TmAl3B4O12 (R32): theory against experiment

Lattice constant a
- calculated, DFT (PBEsol): 9.288 Å
- expt.: 9.282 Å (huntite)
- expt.: 9.274 Å (293 K, diffraction)

Volume
- calculated, DFT (r2SCAN): 8.89 Å³/atom
- calculated, r2SCAN+rVV10: 8.84 Å³/atom
- expt.: 8.96 Å³/atom (293 K, diffraction)

Lattice constant c
- calculated, DFT (PBEsol): 7.211 Å
- expt.: 7.218 Å (293 K, diffraction)
- expt.: 7.218 Å (huntite)